NaSrInF6 [P312, no. 149] / HSEsol / computed smallest direct gap 7.777 eV
Cd4Se2STe [Pm] / LDA / volume 27.5 Å³ per atom
SrCaZrPbO6 [R3, no. 146] / PBEsol / static dielectric constant 21.9
Nb2Co [I4/mcm, no. 140], -1.5% biaxial strain parallel to (110) / PBEsol / density of states within about 0.2 eV of the Fermi level 0.896 states/eV per atom / energy relative to the unstrained cell 5.666 meV/atom / mean in-plane stress, positive in tension -4.190 GPa
Ge3S4Se2 [P3m1, no. 156] / HSE06+D3(BJ) / elastic constant C33 43.24 GPa / elastic constant C44 13.58 GPa / Poisson's ratio (Hill average) 0.234
LiScPb2O6 [R3, no. 146] / r2SCAN+rVV10 / electron effective mass 0.41 electron masses
Zn2SO [Pm] / PBEsol+D3 / hole mass (harmonic mean over directions) 0.457 m_e / highest zone-centre vibration of the computed cell 524.1 cm⁻¹
La2AuCu [P4/mmm] / HSE06 / elastic Debye temperature 187.6 K
Cs2ScInI4Br2 [P-1, no. 2] / LDA (remark: doubtful) / electron effective mass 2.20 electron masses
Bi2In2S5O [P1, no. 1] / r²SCAN / mean electronic relative permittivity 8.897 / long-wavelength refractive index (mean over directions) 2.983
ZrNbV4 [F-43m, no. 216], +1% strain along [111], no Poisson relaxation / PBEsol (remark: without LO-TO splitting) / highest zone-center phonon 303 cm⁻¹
ScHAt2 [P63/mmc] / PET-MAD-S 1.6+D3(BJ) (machine-learned potential) / elastic constant C44 9.80 GPa / Poisson's ratio (Hill average) 0.254
ScCu4Ga [Cmmm, no. 65], in the YCu4Ga lattice / HSE06 / computed band gap 0.00 eV
magnesium sulfate [I-4, no. 82], uniaxial [001] strain of +0.5% / PBEsol / computed band gap 5.66 eV
Cu3Al [P6_3/mmc, no. 194] / r²SCAN / density of states within about 0.2 eV of the Fermi level 0.291 states/eV per atom
chalcopyrite CuTlSe2 / PBEsol / volume 25.1 Å³ per atom; vs lab value: volume = 24.81 Å³/atom (diffraction)
Rb2NaInF6 [I4/m, no. 87] / BLYP+D3(BJ) (remark: doubtful) / volume 16.8 Å³ per atom
K3EuBi2S6 [C2/m, no. 12] / r²SCAN (remark: without LO-TO splitting) / highest zone-center phonon 246 cm⁻¹
Nb3Si5As [C2, no. 5] / HISS / computed band gap 0.00 eV
Ba3In2O5Se [P4/mmm, no. 123] / HSE06 / computed smallest direct gap 1.478 eV
Hg3NI3 [Pm, no. 6] / HSE06 / lowest optical phonon at the zone centre (negative if imaginary) 14.39 cm⁻¹
HfCo2Au [P4/mmm, no. 123] / PET-OMat-S (machine-learned potential) / formation energy -0.31 eV per atom
ReSTe [P-6m2] / rVV10 (remark: without LO-TO splitting) / highest zone-center phonon 365 cm⁻¹
MoAl2Cu [Pmmm, no. 47] / HSE06 / lowest optical phonon at the zone centre (negative if imaginary) 106.0 cm⁻¹
TaRh [P4/mmm, no. 123] / r2SCAN+SOC / volume 15.6 Å³ per atom
Cd2Zn3S2Te3 [R3m, no. 160] / r²SCAN (remark: doubtful) / lattice thermal conductivity along the c axis at 300 K 2.090 W/(m K)
Ti2IrSi5 [C222] / rSCAN / volume 13.7 Å³ per atom
Zr3Sn [Pm-3m, no. 221] / HISS / density of states within about 0.4 eV of the Fermi level 0.813 states/eV per atom
LuBr2Cl [P1, no. 1] / r2SCAN+rVV10 (remark: without LO-TO splitting) / highest zone-center phonon 247 cm⁻¹
BaPd5 [P6/mmm, no. 191] / PET-OMAD-S (machine-learned potential) (remark: without LO-TO splitting) / highest zone-center phonon 234 cm⁻¹
Pt8Pd [I4/mmm] / r²SCAN / volume 15.2 Å³ per atom
chalcopyrite CuBS2 / PBEsol / formation energy -0.42 eV per atom